First-principles data

Q: What does DFT (r2SCAN) give for NdNiAl4 (space group Cmcm)?
A: The atomic volume is 18 Å^3/atom.

Q: What does DFT (r2SCAN) give for Al1 Ni6 Si1 (space group P4/mmm)?
A: The magnetization M is 0.2 μB/atom.

Task: estimate the DFT (r2SCAN) result for the (10-11) surface of Ba3Bi2TeO9 (space group P-3c1) (remark: may be polar).
Answer: specific surface energy 0.7 J m-2

Task: estimate the r²SCAN+rVV10 result for orthorhombic SiP₂ (space group Pbam).
Answer: ρ 2.41 g/cm3, signed distance to the hull of all other phases (positive above) 23 meV per atom and cohesive energy of the solid 4.12 eV per atom

Q: What does the RPA on a reaction (on r²SCAN's orbitals) give for PdPS (space group Pbcn)?
A: The RPA reaction energy for release of solid S is 0.47 eV per S atom.

Q: What does DFT (r2SCAN) give for Ge3 Mn5 (space group P6₃/mcm)?
A: The shear modulus of elasticity is 62 GPa and the E is 155 GPa.

Task: estimate the DFT (r2SCAN) result for L21 Pd₂MnSn.
Answer: atomic volume 16 Å^3/atom
In the lab, it shows a volume of 16.25 Å³/atom (diffraction).

Task: estimate the GW (G0W0 from r²SCAN) result for Bi1 O3 Sr1 (space group P2₁/c).
Answer: calculated bandgap 1.3 eV